Computed values

MACE-MPA-0 (machine-learned potential) gives Cu₃Na₂O₄ (space group Immm, No. 71) a mean atomic volume of 12 Å^3/atom.
MACE-MPA-0 (machine-learned potential) predicts that Ga₂PbNi₂ (space group P6₃/mmc, No. 194) has a mean atomic volume of 18 Å^3/atom.
DFT-r2SCAN gives cubic Hf₃N₄ (space group I4̄3d, No. 220) (ε_biax = +3% in the (110) plane) a mean atomic volume of 11 Å^3/atom. In the lab, unstrained Hf3N4 (I-43d) shows a volume of 10.75 Å³/atom (diffraction).
rev-vdW-DF2 gives AuCN (space group P6mm, No. 183) a mean atomic volume of 17 Å^3/atom.